[HSE06, with the vacuum from r2SCAN] tetragonal Tl4SiO4 (thallium orthosilicate) (#82), (110)-oriented surface: IP_HSE06 = 5.36 eV, electron affinity χ calculated with HSE06 = 2.39 eV
[r2SCAN] tetragonal Be4B (tetraberyllium boride) (#129): volume per atom = 7.8 Å^3/atom; vs experiment: volume = 8.00 Å³/atom (diffraction)
[r2SCAN+rVV10] RaBeSe2 (C2/c): computed lowest direct bandgap = 3.07 eV
[learned potential, on a structure that it relaxed and DFT didn't] Ni2RhCu3Be4 (P4/mmm), (001) surface: H adsorption energy from a machine-learned potential (structure relaxed with the same potential) = -0.31 eV, N adsorption energy from a machine-learned potential (structure relaxed with the same potential) = 0.31 eV, ΔE_ads(H*) − ΔE_ads(N*) (MLFF energies, MLFF-optimised structures) = -0.62 eV
[r2SCAN] cubic KPaIr2 (#225): ΔEf = 0.13 eV/atom
[r2SCAN+rVV10] monoclinic V2MoO8 (#7): D_calc = 3.82 g/cm^3, cohesive energy = 5.82 eV/atom
[RPBE harmonic vibrations] Pd-covered Pt(111) under a strain of +0.5% at 240 °C: metal–adsorbate stretching frequency of CO adsorbed atop = 445 cm-1, C–O stretching frequency of atop CO = 2056 cm-1
[LDA (rigid bands)] Cl|Si3|H at −2.1% strain with 20×10¹² holes per cm²: Stark shift ΔEg = 17 meV